Calculated properties

* TiNbGe2Si2(100) surface in C2, #5, 8.5 Å film: DFT-PBEsol E_vac − E_F 4.4 eV
* Ru2CuAl(100) surface in Pmn21, #31, 8.6 Å film: DFT-PBE E_vac − E_F 4.9 eV
* CuSe2 in Pa-3, #205: DFT-r2SCAN N(E) within ~0.4 eV of E_F 0.558 states/eV per atom
* TiO2(B) in C2/m, (001) surface, 12.5 Å film: DFT-PBE theoretical band gap E_g 2.5 eV; vs experiment: TiO2 (TiO2 (B), C2/m): band gap = 3.0 eV (n-type)
* Lu4S5O in C2, (100) surface, 14.7 Å film: DFT-PBEsol ionization potential 5.6 eV
* PtSeTe in P3m1, #156, neutral selenium-on-platinum antisite, 27-atom cell: DFT-r2SCAN average outward displacement of the defect's nearest neighbors 0.174 Å, maximum host-atom displacement Δr_max 0.427 Å
* BiSI in Pnma, #62: DFT-PBE a 8.837 Å, lattice parameter b 4.196 Å, c-axis length 11.35 Å, crystal density 5.805 g/cm3, mean nearest-neighbour (NN) spacing 2.814 Å, shortest interatomic distance 2.608 Å; vs experiment: a = 8.513, b = 4.176, c = 10.262 Å (powder X-ray diffraction, on the paper's own axes), density = 6.87 g/cm³ (298 K, X-ray)
* W2SSeTe2 in P3m1, #156, neutral tungsten vacancy defect (next to 3 S and 3 Te), 24-atom cell: r2SCAN+rVV10 average outward displacement of the defect's nearest neighbors 0.003 Å, maximum host-atom displacement Δr_max 0.362 Å
* SrH2, (001)-oriented film, about 14 Å thick, with Br for the outermost H: DFT-HSE06 conduction band minimum below the vacuum level 2.3 eV
* Al2Si2O7, (001) film, about 9 Å thick (on the ordered crystal's own axes): DFT (LDA) ionization potential 7.3 eV
* MgZnO2 in P3m1, #156: HSE06@PBE theoretical band gap E_g 3.6 eV; vs experiment: Mg0.5Zn0.5O (alloy): band gap = 4.5 eV (film)
* GeSi3C3Sn(11-20) surface in R3m, #160, 8.4 Å film: DFT-PBEsol surface energy γ 1.1 J m⁻²